Formula; Space group; Case; Method; Remark; Result; measured
IrAg; P-6m2; on the lattice of IrCu; r²SCAN; -; "in-plane ρ_0 × λ (⊥ c) 6.076 10⁻¹⁶ Ω m²; ρλ along the c-axis 5.848 10⁻¹⁶ Ω m²"; -
C54-TiSi₂; -; -; PBEsol; -; "a 4.758 Å; unit-cell parameter b 8.177 Å; length of lattice vector c 8.507 Å; crystallographic density D_x 4.176 g/cm3; nearest-neighbor distance averaged over all atoms 2.524 Å; shortest Ti–X distance (X in the first shell) 2.537 Å"; a = 4.8, b = 8.268, c = 8.552 Å (diffraction, on the paper's own axes), density = 4.13 g/cm³ (pycnometry)
cubic W₇Ta; Pm-3; -; r²SCAN; doubtful; density of states within about 0.2 eV of the Fermi energy 0.475 states/eV per atom; -
cubic ZnSe; -; -; HSE06; -; calculated band gap E_g 2.52 eV; band gap = 2.8 eV (bulk)